Computed values

According to r²SCAN+U with independent particles and r²SCAN+U's gap, at long wavelengths, rhombohedral BiFeO3 (R3c) (gap: own, wavelength: 193, thickness: 500) has a long-wave refractive index by independent particles of 2.60 and a long-wave birefringence by independent particles of 0.105. Measurements on it find a size of the birefringence of 0.34 (at 550 nm, optically negative, 297 K, retardation measured on an oblique cut). Measurements on BiFeO3 (perovskite, R3c) find a refractive index of 3.22 (at 600 nm, polycrystalline film with some voids, graded-index fit, spectroscopic ellipsometry).